compound; space group; case; functional; result; experiment
TlY; Cmcm; -; r2SCAN meta-GGA; volume 28.4 Å³/atom; TlY (Pm-3m): volume = 26.39 Å³/atom (diffraction)
F₆ScTl₃; Fm-3m; -; HSE06 hybrid DFT; calculated least direct gap 4.37 eV; -
NaAgCl2; R-3m; -; r2SCAN meta-GGA; energy of formation -1.36 eV/atom; -
FeHO₂; Cc; -; r2SCAN+U; "density 2.81 g/cm³; energy above competing phases 158 meV/atom"; FeHO2 (goethite, Pnma): density = 4.3 g/cm³ (specific gravity)
Co₂HIrTa; P4/mmm; -; r2SCAN with spin-orbit coupling, self-consistent; "self-consistent anisotropy constant K in r2SCAN -1.65 MJ/m³; self-consistent anisotropy energy per magnetic atom in r2SCAN -0.276 meV"; -
Lu₂O₆ZnZr; P-4m2; -; HSE06 hybrid DFT; calculated band gap 3.91 eV; -
Mn₃O₉Sr₄; Cm; -; HSE06 hybrid DFT; band gap by HSE06 2.91 eV; -
FO₄SeTl₃; P-43m; -; HSE06 hybrid DFT; net moment 0.00 μB/atom; -
Ba4Mn2Fe2O9; P2; -; r2SCAN meta-GGA; net moment 0.00 μB/atom; -
KAu3Te2; P-3m1; -; HSE06 hybrid DFT; calculated least direct gap 2.11 eV; -
Cd₂N₃Ti₄; P-3m1; -; r2SCAN meta-GGA; shear modulus 80 GPa; -
Fe₃Pt; P6₃/mmc; -; r2SCAN meta-GGA; volume 13.2 Å³/atom; Fe3Pt (Pm-3m): volume = 12.97 Å³/atom (diffraction)
IO₃Rb; R3m; -; r2SCAN meta-GGA; electronic permittivity by r2SCAN 3.50; -
CCl₃La₄NTe; R3m; -; r2SCAN+D4; volume 27.3 Å³/atom; -
EuGaF5; P21; -; r2SCAN+rVV10; "density 6.14 g/cm³; energy above competing phases 6 meV/atom; cohesive energy 4.88 eV/atom"; -
AsLuO₃; R-3; -; HSE06 hybrid DFT; calculated least direct gap 5.04 eV; -
CaCs₂F₆V; Fm-3m; -; r2SCAN+U; "shear modulus 35 GPa; Young's modulus 89 GPa"; -
KCuO2; Cmcm; -; r2SCAN+rVV10; volume 16.7 Å³/atom; volume = 17.39 Å³/atom (diffraction)
CsKPa₂Se₆; R32; -; r2SCAN+rVV10; calculated band gap 1.19 eV; -
KO₃Pa; Pm-3m; -; HSE06 hybrid DFT; calculated band gap 5.02 eV; -
Hf3Ni3Zn3H2; P-62m; -; r2SCAN meta-GGA; energy of formation -0.43 eV/atom; -
Cl₃Mn; R-3; -; r2SCAN+U; calculated band gap 0.05 eV; -
Ni₂S₄Sn; Cmmm; element: Ni; PBEsol+U+V (U and V by linear response); largest moment of an atom by PBEsol+U+V 1.49 μB; -
Os₃Sc₂W; P6₃/mmc; -; r2SCAN meta-GGA; energy of formation -0.38 eV/atom; -